DFT results

DFT (r2SCAN) predicts that AlPt2Si2 (C2/m) has a ⟨d$_{NN}$⟩ (Al site, 18-fold coordination) of 3.216 Å.
DFT-PBEsol predicts that MoN (P6$_{3}$/mmc, No. 194) ((11$\bar{2}$0) in-plane biaxial strain of +2.4%) has a volume of 10.1 Å3/atom. Experiment gives unstrained MoN (P63mc) a volume of 10.01 Å³/atom (diffraction).
DFT-PBEsol gives ordered ZnS$_{0.2}$Te$_{0.8}$ (Imm2, No. 44) a hole eff. mass (directional harmonic avg.) of 0.359 m_0, a G$_{VRH}$ of 25.69 GPa, a Young's modulus E in the Hill approximation of 66.51 GPa, a Hill-averaged Poisson ratio of 0.294 and an aggregate compressional wave velocity V$_{P}$ of 3.982 km s⁻¹.
SevenNet-l3i5 (machine-learned potential) gives LaAg$_{2}$GeSi (I4mm, No. 107) a bulk modulus B$_{0}$ of 82 GPa.
r2SCAN+SOC predicts that Mg$_{2}$LaYSc$_{2}$Pt$_{4}$ (C222, No. 21) has a volume of 21.3 Å3/atom.
DFT (r2SCAN) predicts that Sr3CaO4 (Pm-3m) (-1% uniaxial strain along [001]) (remark: without LO-TO splitting) has a highest Γ-point phonon frequency of 358 cm⁻¹.
DFT (LDA) gives SnPbCl2I2 (P-1) an effective mass of electrons of 0.36 m_0.
DFT (LDA) predicts that ZrHf$_{2}$SSe$_{5}$ (P3m1, No. 156) (lattice fixed to that of ZrPt$_{2}$SSe$_{5}$) has a DOS within ~0.2 eV of E$_{F}$ of 0.144 states/eV per atom.
GAM gives Na$_{2}$CdSnTe$_{4}$ (I$\bar{4}$, No. 82) a hole eff. mass (directional harmonic avg.) of 0.438 m_0.
MACE-MPA-0+D3(BJ) (machine-learned potential) predicts that ordered LiTlS0.5Te0.5Se (No. 1) has a transverse elastic wave velocity in the polycrystal of 1.407 km s⁻¹ and a θ$_{D}$ from elastic constants of 157.1 K.
DFT-PBEsol predicts that CdGa$_{2}$Se$_{2}$ (R$\bar{3}$m, No. 166) (remark: doubtful) has a lattice constant c of 32.62 Å.
GFN1-xTB (tight binding) gives Ga$_{2}$AlAs$_{3}$ (P3m1, No. 156) (remark: without LO-TO splitting) a highest Γ-point phonon frequency of 344 cm⁻¹.
DFT-PBEsol predicts that Y$_{2}$PtAg (Fm$\bar{3}$m, No. 225) has a DOS within ~0.2 eV of E$_{F}$ of 0.667 states/eV per atom, an average v$_{F}$ of 5.192 10⁵ m/s, a G$_{VRH}$ of 33.69 GPa, a Young's modulus E in the Hill approximation of 90.79 GPa, a second-order elastic constant C$_{11}$ of 138.6 GPa and a second-order elastic constant C$_{12}$ of 79.44 GPa.
DFT-PBEsol predicts that Sc$_{5}$GaN$_{6}$ (Pmmm, No. 47) has a volume of 10.9 Å3/atom.
DFT (r2SCAN) predicts that Li2Ga (Cmcm) has a largest Ga–ligand distance in the first coordination shell of 3.155 Å.
HISS+SOC gives PtIrSi (P4/nmm) a volume of 14.6 Å3/atom.
DFT-PBEsol predicts that kotulskite (PdTe) (uniaxial [0001] strain of -2.25%) has a minimum optical phonon frequency ω$_{min}$ at the Γ point (imaginary modes negative) of 67.92 cm⁻¹.
hybrid DFT (HSE06) gives B8 AlAs ((0001) in-plane biaxial strain of +2.4%) a volume of 18.6 Å3/atom. In experiments on unstrained AlAs (F-43m), the volume is 22.67 Å³/atom (diffraction).
DFT-PBEsol gives TiTaNb$_{2}$N$_{4}$ (P4mm, No. 99) a heat of formation of -1.34 eV atom⁻¹.
optPBE-vdW predicts that SiSe2O6 (P21/c) (remark: doubtful) has a hole eff. mass (directional harmonic avg.) of 3.901 m_0.
DFT-PBEsol predicts that TaW$_{3}$B$_{4}$ (Pmm2, No. 25) has a DOS within ~0.2 eV of E$_{F}$ of 0.346 states/eV per atom.
PET-OMAD-S (machine-learned potential) gives Ba2AuAs (R3m) a volume of 36.3 Å3/atom.
PET-OMat-S (machine-learned potential) predicts that ZnCd$_{4}$S$_{2}$Se$_{3}$ (Imm2, No. 44) has a heat of formation of -0.64 eV atom⁻¹.
DFT-PBEsol gives anatase TiO$_{2}$ (I4$_{1}$/amd, No. 141) ([100], [001] shear strain component = +1.5%) (remark: doubtful) a directionally averaged lattice thermal conductivity κ$_{L}$ at room temperature of 8.736 W/(m·K), a phonon thermal conductivity along the c-axis at room temperature of 5.106 W/(m·K) and an isotropic average of the lattice thermal conductivity tensor at room temperature in the absence of isotopic disorder of 8.762 W/(m·K). In experiments on TiO2 (I41/amd), the thermal conductivity is 4.3 W/(m K) (film, 345 nm, along c, 295 K, time-domain thermoreflectance). In experiments on TiO2 (anatase, I41/amd), the thermal conductivity is 5.7 W/(m K) (300 nm polycrystalline sputtered film, through-thickness, electrical conductivity below 3 S/m, pulsed light heating thermoreflectance).